With vdW-DF-cx, we obtain for Bi12TiO20 (I23) a rigidity modulus μ of the isotropic aggregate of 34.2 GPa, a Young's modulus (isotropic average) of 86.9 GPa, a Poisson coefficient ν in the isotropic approximation of 0.269, a second-order elastic constant C11 of 130 GPa, a second-order elastic constant C12 of 29.3 GPa and a second-order elastic constant C13 of 29.3 GPa. Experiment gives Bi12TiO20 (I23) a C11 of 125 GPa (295 K) and a C12 of 26 GPa (295 K, piezoelectric resonance).

Calculations on chalcopyrite-type ZnGeP2 with optB86b-vdW yield a rigidity modulus μ of the isotropic aggregate of 49.4 GPa, a Young's modulus (isotropic average) of 122 GPa, a Poisson coefficient ν in the isotropic approximation of 0.239, a second-order elastic constant C11 of 124 GPa, a second-order elastic constant C12 of 54.8 GPa and a second-order elastic constant C13 of 56.2 GPa.

Calculations on Ti2AlN (P63/mmc) with SCAN yield a rigidity modulus μ of the isotropic aggregate of 130 GPa, a Young's modulus (isotropic average) of 310 GPa, a Poisson coefficient ν in the isotropic approximation of 0.192, a second-order elastic constant C11 of 342 GPa, a second-order elastic constant C12 of 72.8 GPa and a second-order elastic constant C13 of 94.5 GPa. Experimentally, it has a shear modulus of 120 GPa (211 MAX phase), a Young's modulus of 285 GPa (211 MAX phase) and a Poisson's ratio of 0.18 (MAX phase, hexagonal).

With BLYP, we obtain for the potassium lead chloride KPb2Cl5 (P21/c, #14) a rigidity modulus μ of the isotropic aggregate of 4.84 GPa, a Young's modulus (isotropic average) of 12.2 GPa, a Poisson coefficient ν in the isotropic approximation of 0.261, a second-order elastic constant C11 of 7.0 GPa, a second-order elastic constant C12 of 4.9 GPa and a second-order elastic constant C13 of 6.9 GPa. When KPb2Cl5 (P21/c) is measured, the shear modulus is 11 GPa (monoclinic, G44 component) and the Young's modulus is 24.9 GPa (E2, approximate).

With revTPSS, we obtain for scheelite-type WCaO4 a rigidity modulus μ of the isotropic aggregate of 32.6 GPa, a Young's modulus (isotropic average) of 85.7 GPa, a Poisson coefficient ν in the isotropic approximation of 0.316, a second-order elastic constant C11 of 139 GPa, a second-order elastic constant C12 of 64.1 GPa and a second-order elastic constant C13 of 42.9 GPa. In experiments on it, the shear modulus is 37.23 GPa (tetragonal, 293 K, Hill average of measured adiabatic single-crystal elastic constants), the Young's modulus is 96 GPa, the Poisson's ratio is 0.31 (tetragonal, 293 K, Hill average of measured adiabatic single-crystal elastic constants), the C11 is 143 GPa (single crystal, 293 K), the C12 is 63.501 GPa (single crystal) and the C13 is 56.2 GPa (at 300 K).

With DFT (r2SCAN), we obtain for Be4Si2O9H2 (Cmc21, #36) a rigidity modulus μ of the isotropic aggregate of 79.2 GPa, a Young's modulus (isotropic average) of 176 GPa, a Poisson coefficient ν in the isotropic approximation of 0.111, a second-order elastic constant C11 of 227 GPa, a second-order elastic constant C12 of 7.3 GPa and a second-order elastic constant C13 of 25.0 GPa.

With B3LYP, we obtain for matlockite-type BaClF a rigidity modulus μ of the isotropic aggregate of 18.4 GPa, a Young's modulus (isotropic average) of 47.9 GPa, a Poisson coefficient ν in the isotropic approximation of 0.305, a second-order elastic constant C11 of 69.2 GPa, a second-order elastic constant C12 of 21.8 GPa and a second-order elastic constant C13 of 32.3 GPa. Measurements on it find a C11 of 71.9 GPa (sound velocities), a C12 of 28.2 GPa (sound velocities) and a C13 of 31.9 GPa (sound velocities).

Calculations on colquiriite-type AlSrLiF6 with hybrid DFT (HSE06) yield a rigidity modulus μ of the isotropic aggregate of 31.6 GPa, a Young's modulus (isotropic average) of 81.2 GPa, a Poisson coefficient ν in the isotropic approximation of 0.284, a second-order elastic constant C11 of 102 GPa, a second-order elastic constant C12 of 37.9 GPa and a second-order elastic constant C13 of 45.4 GPa. Experimentally, AlSrLiF6 (P-31c) has a Young's modulus of 109 GPa (trigonal, 300 K).

Calculations on TmPO4 (I41/amd) with revPBE yield a rigidity modulus μ of the isotropic aggregate of 63.4 GPa, a Young's modulus (isotropic average) of 163 GPa, a Poisson coefficient ν in the isotropic approximation of 0.288, a second-order elastic constant C11 of 227 GPa, a second-order elastic constant C12 of 25.4 GPa and a second-order elastic constant C13 of 90.5 GPa. Experimentally, TmPO4 (I41/amd) has a Young's modulus of 162 GPa (polycrystal, 98% dense) and a Poisson's ratio of 0.303 (polycrystal, 98% dense).

Calculations on the barium chromium oxide BaCrO4 (Pnma, #62) with LAK yield a rigidity modulus μ of the isotropic aggregate of 19.2 GPa, a Young's modulus (isotropic average) of 52.0 GPa, a Poisson coefficient ν in the isotropic approximation of 0.352, a second-order elastic constant C11 of 94.2 GPa, a second-order elastic constant C12 of 51.6 GPa and a second-order elastic constant C13 of 39.3 GPa.

With BLYP, we obtain for B2 TiCo (Pm-3m) a rigidity modulus μ of the isotropic aggregate of 56.1 GPa, a Young's modulus (isotropic average) of 150 GPa, a Poisson coefficient ν in the isotropic approximation of 0.338, a second-order elastic constant C11 of 233 GPa, a second-order elastic constant C12 of 115 GPa and a second-order elastic constant C13 of 115 GPa. In the lab, it shows a shear modulus of 54 GPa, a Young's modulus of 143 GPa, a C11 of 203 GPa (rectangular parallelepiped resonance) and a C12 of 129 GPa (rectangular parallelepiped resonance).

Calculations on perovskite ZnKF3 (Pm-3m, #221) with revPBE+D3 yield a rigidity modulus μ of the isotropic aggregate of 33.7 GPa, a Young's modulus (isotropic average) of 86.8 GPa, a Poisson coefficient ν in the isotropic approximation of 0.287, a second-order elastic constant C11 of 115 GPa, a second-order elastic constant C12 of 44.3 GPa and a second-order elastic constant C13 of 44.3 GPa. As measured, it has a shear modulus of 39.2 GPa (perovskite, 295 K, Hill average of measured single-crystal constants, ultrasonic pulse), a Poisson's ratio of 0.289 (perovskite, 295 K, Hill average of measured single-crystal constants, ultrasonic pulse), a C11 of 134.5 GPa and a C12 of 52.7 GPa.

With DFT (PBE), we obtain for orthorhombic Sb2S3 a rigidity modulus μ of the isotropic aggregate of 8.30 GPa, a Young's modulus (isotropic average) of 21.2 GPa, a Poisson coefficient ν in the isotropic approximation of 0.278, a second-order elastic constant C11 of 11.5 GPa, a second-order elastic constant C12 of 8.0 GPa and a second-order elastic constant C13 of 7.1 GPa.

Calculations on Au (Fm-3m) with LAK yield a rigidity modulus μ of the isotropic aggregate of 11.9 GPa, a Young's modulus (isotropic average) of 34.4 GPa, a Poisson coefficient ν in the isotropic approximation of 0.441, a second-order elastic constant C11 of 108 GPa, a second-order elastic constant C12 of 92.7 GPa and a second-order elastic constant C13 of 92.7 GPa. When Au (Fm-3m) is measured, the shear modulus is 28 GPa (fcc, polycrystal), the Young's modulus is 78 GPa (fcc), the Poisson's ratio is 0.425 (fcc, 293 K), the C11 is 191 GPa (cubic, single crystal, 298 K, adiabatic) and the C12 is 157 GPa (fcc).

With DFT (PBE), we obtain for the bismuth manganese oxide BiMn2O5 (Pbam, #55) a rigidity modulus μ of the isotropic aggregate of 68.0 GPa, a Young's modulus (isotropic average) of 175 GPa, a Poisson coefficient ν in the isotropic approximation of 0.283, a second-order elastic constant C11 of 154 GPa, a second-order elastic constant C12 of 99.7 GPa and a second-order elastic constant C13 of 78.0 GPa.

Calculations on the cadmium telluride CdTe with B3LYP yield a rigidity modulus μ of the isotropic aggregate of 14.9 GPa, a Young's modulus (isotropic average) of 39.0 GPa, a Poisson coefficient ν in the isotropic approximation of 0.309, a second-order elastic constant C11 of 46.6 GPa, a second-order elastic constant C12 of 27.9 GPa and a second-order elastic constant C13 of 27.9 GPa. When it is measured, the shear modulus is 14.2 GPa, the Young's modulus is 36.52 GPa (cubic), the Poisson's ratio is 0.4, the C11 is 53.8 GPa (zinc blende, 298 K) and the C12 is 36.9 GPa (300 K).

Calculations on NiSO4·H2O (C2/c) with DFT (PBEsol) yield a rigidity modulus μ of the isotropic aggregate of 36.1 GPa, a Young's modulus (isotropic average) of 92.4 GPa, a Poisson coefficient ν in the isotropic approximation of 0.281, a second-order elastic constant C11 of 179 GPa, a second-order elastic constant C12 of 72.1 GPa and a second-order elastic constant C13 of 43.4 GPa.

With BLYP, we obtain for ErVO4 (I41/amd) a rigidity modulus μ of the isotropic aggregate of 51.1 GPa, a Young's modulus (isotropic average) of 135 GPa, a Poisson coefficient ν in the isotropic approximation of 0.322, a second-order elastic constant C11 of 227 GPa, a second-order elastic constant C12 of 43.9 GPa and a second-order elastic constant C13 of 81.5 GPa. Experiment gives it a C11 of 256.6 GPa (Brillouin scattering), a C12 of 53 GPa (Brillouin scattering) and a C13 of 79 GPa (Brillouin scattering).

Calculations on the Ce-Rh-In compound CeRhIn5 (P4/mmm, #123) with AM05 yield a rigidity modulus μ of the isotropic aggregate of 46.9 GPa, a Young's modulus (isotropic average) of 118 GPa, a Poisson coefficient ν in the isotropic approximation of 0.255, a second-order elastic constant C11 of 147 GPa, a second-order elastic constant C12 of 38.2 GPa and a second-order elastic constant C13 of 53.4 GPa. When it is measured, the C11 is 146.7 GPa (tetragonal HoCoGa5 type, single crystal, 300 K, resonant ultrasound spectroscopy), the C12 is 45.8 GPa (tetragonal HoCoGa5 type, single crystal, 300 K, resonant ultrasound spectroscopy) and the C13 is 54 GPa (tetragonal HoCoGa5 type, single crystal, 300 K, resonant ultrasound spectroscopy).

With RPBE, we obtain for pyrite FeS2 (Pa-3) a rigidity modulus μ of the isotropic aggregate of 128 GPa, a Young's modulus (isotropic average) of 295 GPa, a Poisson coefficient ν in the isotropic approximation of 0.155, a second-order elastic constant C11 of 368 GPa, a second-order elastic constant C12 of 30.1 GPa and a second-order elastic constant C13 of 30.1 GPa. Experiment gives it a shear modulus of 125.7 GPa (pyrite, 298 K, Voigt-Reuss-Hill average), a Young's modulus of 286.8 GPa (pyrite, 298 K, average value), a Poisson's ratio of 0.15 (pyrite, isotropic polycrystalline average), a C11 of 361 GPa (pyrite, single crystal, 298 K) and a C12 of 31 GPa (single crystal, 300 K).

With vdW-DF2, we obtain for A15 V3Ge (Pm-3n) a rigidity modulus μ of the isotropic aggregate of 36.7 GPa, a Young's modulus (isotropic average) of 102 GPa, a Poisson coefficient ν in the isotropic approximation of 0.393, a second-order elastic constant C11 of 218 GPa, a second-order elastic constant C12 of 131 GPa and a second-order elastic constant C13 of 131 GPa. Experiment gives it a C11 of 286.6 GPa (A15, single crystal, 77 K) and a C12 of 108.2 GPa (A15, single crystal, 298 K).

With r²SCAN0, we obtain for scheelite ZrGeO4 a rigidity modulus μ of the isotropic aggregate of 108 GPa, a Young's modulus (isotropic average) of 283 GPa, a Poisson coefficient ν in the isotropic approximation of 0.309, a second-order elastic constant C11 of 454 GPa, a second-order elastic constant C12 of 193 GPa and a second-order elastic constant C13 of 151 GPa.

Calculations on the lanthanum zirconium oxide La2Zr2O7 (Fd-3m, #227) with PBE+D3 yield a rigidity modulus μ of the isotropic aggregate of 85.3 GPa, a Young's modulus (isotropic average) of 218 GPa, a Poisson coefficient ν in the isotropic approximation of 0.277, a second-order elastic constant C11 of 270 GPa, a second-order elastic constant C12 of 109 GPa and a second-order elastic constant C13 of 109 GPa. Experiment gives La2Zr2O7 (Fd-3m) a shear modulus of 94.2 GPa (pyrochlore, ceramic, 298 K, fully dense value, ultrasonic pulse-echo), a Young's modulus of 238.8 GPa (pyrochlore, ceramic, 298 K, fully dense value, ultrasonic pulse-echo) and a Poisson's ratio of 0.28.

Calculations on rock-salt RbBr (Fm-3m, #225) with r²SCAN+D4 yield a rigidity modulus μ of the isotropic aggregate of 7.24 GPa, a Young's modulus (isotropic average) of 18.7 GPa, a Poisson coefficient ν in the isotropic approximation of 0.288, a second-order elastic constant C11 of 36.4 GPa, a second-order elastic constant C12 of 3.7 GPa and a second-order elastic constant C13 of 3.7 GPa. When RbBr (Fm-3m) is measured, the shear modulus is 6.35 GPa (rock salt, single crystal, 300 K, Hill average of measured single-crystal constants, ultrasonic pulse), the Young's modulus is 17 GPa (polycrystal, 298 K), the Poisson's ratio is 0.296 (298 K, adiabatic, Hill average of single-crystal elastic constants, ultrasonic), the C11 is 31.85 GPa (rock salt, single crystal) and the C12 is 4.9 GPa (rock-salt).

With BLYP, we obtain for 3C-SiC (F-43m) a rigidity modulus μ of the isotropic aggregate of 189 GPa, a Young's modulus (isotropic average) of 430 GPa, a Poisson coefficient ν in the isotropic approximation of 0.138, a second-order elastic constant C11 of 378 GPa, a second-order elastic constant C12 of 108 GPa and a second-order elastic constant C13 of 108 GPa. Measurements on SiC (F-43m) find a shear modulus of 192 GPa (zinc blende (3C, beta), quoted earlier experiment), a Young's modulus of 400 GPa (β, ceramic), a Poisson's ratio of 0.16 (beta, ceramic, sintered, about 93% dense), a C11 of 399 GPa (3C, Brillouin spectroscopy) and a C12 of 142 GPa (cubic).

With DFT-LDA, we obtain for the titanium indium carbide Ti2InC (P63/mmc, #194) a rigidity modulus μ of the isotropic aggregate of 109 GPa, a Young's modulus (isotropic average) of 264 GPa, a Poisson coefficient ν in the isotropic approximation of 0.206, a second-order elastic constant C11 of 320 GPa, a second-order elastic constant C12 of 79.4 GPa and a second-order elastic constant C13 of 68.0 GPa.

With PBE+D3, we obtain for the barium manganese fluoride BaMnF4 (Cmc21, #36) a rigidity modulus μ of the isotropic aggregate of 20.9 GPa, a Young's modulus (isotropic average) of 55.5 GPa, a Poisson coefficient ν in the isotropic approximation of 0.329, a second-order elastic constant C11 of 126 GPa, a second-order elastic constant C12 of 38.5 GPa and a second-order elastic constant C13 of 56.1 GPa.

Calculations on bcc Fe (Im-3m) with r²SCAN+D3 yield a rigidity modulus μ of the isotropic aggregate of 68.7 GPa, a Young's modulus (isotropic average) of 183 GPa, a Poisson coefficient ν in the isotropic approximation of 0.332, a second-order elastic constant C11 of 232 GPa, a second-order elastic constant C12 of 157 GPa and a second-order elastic constant C13 of 157 GPa. As measured, it has a shear modulus of 81.2 GPa (polycrystal, 10 MHz pulse-echo), a Young's modulus of 207 GPa (annealed), a Poisson's ratio of 0.29 (α, bcc), a C11 of 230 GPa (α, single crystal, 298 K) and a C12 of 146.5 GPa (bcc, extrapolated to 0 K).

With optB86b-vdW, we obtain for Ni2YB2C (I4/mmm, #139) a rigidity modulus μ of the isotropic aggregate of 75.9 GPa, a Young's modulus (isotropic average) of 201 GPa, a Poisson coefficient ν in the isotropic approximation of 0.324, a second-order elastic constant C11 of 288 GPa, a second-order elastic constant C12 of 144 GPa and a second-order elastic constant C13 of 145 GPa. In experiments on it, the C11 is 279.4 GPa (77 K, ultrasonic phase method), the C12 is 145 GPa (single crystal, 300 K, ultrasonic time of flight) and the C13 is 125 GPa (300 K, ultrasound).

Calculations on Tl3AsSe3 (R3m, #160) with r²SCAN0 yield a rigidity modulus μ of the isotropic aggregate of 5.97 GPa, a Young's modulus (isotropic average) of 16.1 GPa, a Poisson coefficient ν in the isotropic approximation of 0.350, a second-order elastic constant C11 of 26.4 GPa, a second-order elastic constant C12 of 13.4 GPa and a second-order elastic constant C13 of 14.6 GPa. Experiment gives it a C11 of 33.9 GPa (acoustic velocity).

Calculations on wurtzite BeO (P63mc, #186) with optB88-vdW yield a rigidity modulus μ of the isotropic aggregate of 159 GPa, a Young's modulus (isotropic average) of 383 GPa, a Poisson coefficient ν in the isotropic approximation of 0.203, a second-order elastic constant C11 of 442 GPa, a second-order elastic constant C12 of 120 GPa and a second-order elastic constant C13 of 83.2 GPa. When BeO (P63mc) is measured, the shear modulus is 161.8 GPa (bromellite, ultrasonic), the Young's modulus is 400 GPa (ceramic, hot-pressed), the Poisson's ratio is 0.26 (hexagonal, ceramic, 99.5% pure), the C11 is 470 GPa (bromellite), the C12 is 126.5 GPa (wurtzite, single crystal, 298 K, adiabatic) and the C13 is 88 GPa (bromellite).

With r²SCAN0, we obtain for euclase (BeAlSiO5H) a rigidity modulus μ of the isotropic aggregate of 106 GPa, a Young's modulus (isotropic average) of 262 GPa, a Poisson coefficient ν in the isotropic approximation of 0.237, a second-order elastic constant C11 of 312 GPa, a second-order elastic constant C12 of 90.5 GPa and a second-order elastic constant C13 of 110 GPa.